Calculated properties

Within PBEsol, a (100)-oriented SrAg2GaS4 surface (I-42m) (slab thickness = 13.5 Å) is found to have a calculated electronic band gap of 0.00 eV. Within rev-vdW-DF2, a neutral Hf vacancy in MgHfPt2Sb2 (Fdd2) (24-atom cell) is found to have a calculated energy gap between occupied and unoccupied states of 0.000 eV. Within r2SCAN+D3(BJ)-ATM, Ir substituting for Ti in ilmenite-type ZnTiO3 (R-3) (1 in 8) is found to have a substitutional energy of 8.44 eV. Within PBEsol, GaAlNP (Pmn21) is found to have a G_Hill of 56.57 GPa, an isotropic Young's modulus in the Voigt–Reuss–Hill (VRH) scheme of 145.7 GPa, a Hill-averaged Poisson ratio of 0.288 and an empirically estimated Vickers hardness of 8.542 GPa. Within PBEsol, a N_S center (site 2 of 3) in a sheet of ordered SnS1.5Te0.5 (on 1 of 18 sublattice sites) is found to have a substitutional energy of 1.99 eV. a (11-20)-oriented AcCuTeO6 surface (P312) (slab thickness = 10.4 Å) was studied in HISS, where its E_vac − E_VBM equals 7.93 eV. Within HSE06, Zr2PdGe2 (C2/m) is found to have a density of electronic states g(E) within roughly 0.4 eV on either side of the Fermi level of 0.354 states/eV per atom. Within PET-OMat-S (machine-learned potential), Mn2VGeN (I4/mcm) is found to have an E_f of -0.46 eV atom⁻¹. A 2D form of NbTeSeI2 (C2/m) (thickness 1 layer) was studied in LDA, where its E_vac − E_VBM equals 4.90 eV. A 2D form of AsP (P3m1) (2-layer) was studied in HISS, where its calculated minimum direct band gap equals 2.546 eV. In experiments on bulk P0.5As0.5 (alloy, Cmce), the band gap is 0.26 eV (absorption edge from polarised infrared reflection). S substituting for O (site 2 of 6) in LaTiNbO6 (C2) (1 in 24) was studied in r2SCAN+D3(BJ)-ATM (remark: doubtful: it includes the strain energy of another functional's geometry), where its substitutional energy equals 3.26 eV. Ti substituting for Cr (site 2 of 2) in CaCr2Se4 (P2/m) (1 in 8) was studied in evGW0@r2SCAN (remark: doubtful), where its calculated largest eigenvalue gap in the neighborhood of the Fermi level equals 1.020 eV and its calculated energy gap between occupied and unoccupied states equals 1.020 eV. A C_N center (next to 2 Al and 2 Sc) in ordered Sc0.625Al0.375N (P-4) (on 1 of 16 sublattice sites) was studied in HSE06, where its substitutional energy equals 4.27 eV. a (11-20)-oriented ordered In0.5Al0.5Sb0.5As0.5 surface (P3m1) (slab thickness = 8.6 Å) was studied in HISS, where its calculated electronic band gap equals 2.04 eV. Within HSE06, a (110)-oriented Mn2Fe3Pt2Ni3 surface (P4mm) (slab thickness = 5.5 Å) (remark: not the ground state) is found to have a WF of 4.42 eV. a (10-10)-oriented Ti5Ni7 surface (P-3m1) (slab thickness = 8.2 Å) was studied in r2SCAN, where its average nearest-neighbor distance equals 2.414 Å, its film thickness measured between the outermost atomic centers equals 7.053 Å and its minimum nearest-neighbour distance equals 2.237 Å. Within r2SCAN, vanadium incorporated on the Sn sublattice in Ruddlesden-Popper Ba2SnO4 (I4/mmm) (on 1 of 5 sublattice sites) is found to have a calculated energy gap between occupied and unoccupied states of 1.140 eV. a (11-20)-oriented AlBiS2 surface (R-3m) (slab thickness = 8.7 Å) was studied in mBEEF (remark: doubtful: it includes the strain energy of another functional's geometry), where its surface energy per unit area equals 0.48 J/m2. ordered RbTe0.5Se0.5S2 (P1) was studied in r2SCAN, where its one-third of the trace of the high-frequency dielectric tensor equals 6.556 and its directionally averaged long-wavelength refractive index equals 2.561. Within r2SCAN+SOC, a neutral Sb-on-Sr antisite in Sr2PdPt3Sb4 (P-4m2) (30-atom cell, from the pure elements) (remark: doubtful: it includes the strain energy of another functional's geometry) is found to have a defect formation energy of 3.07 eV. Within BEEF-vdW, a Ge_Sb center in Y2Sc2CSb2 (I4/mmm) (on 1 of 10 sublattice sites) is found to have a density of electronic states g(E) within roughly 0.4 eV on either side of the Fermi level of 0.712 states/eV per atom. GdSn2 (Cmcm) was studied in PBEsol+U+SOC, where its density of electronic states g(E) within roughly 0.2 eV on either side of the Fermi level equals 0.462 states/eV per atom, its highest spin moment of any atom equals 6.888 Bohr magnetons and its maximum magnitude of the site-projected orbital moment equals 0.005 Bohr magnetons. Within r2SCAN, a (11-20)-oriented IrCo2NiGa4 surface (R-3m) (slab thickness = 8.2 Å) is found to have an average nearest-neighbor distance of 2.474 Å, a film thickness measured between the outermost atomic centers of 6.464 Å and a minimum nearest-neighbour distance of 2.430 Å. a (110)-oriented Ru4IrNiAl4 surface (P4mm) (slab thickness = 4.1 Å) was studied in r2SCAN, where its average nearest-neighbor distance equals 2.513 Å, its film thickness measured between the outermost atomic centers equals 2.801 Å and its minimum nearest-neighbour distance equals 2.441 Å.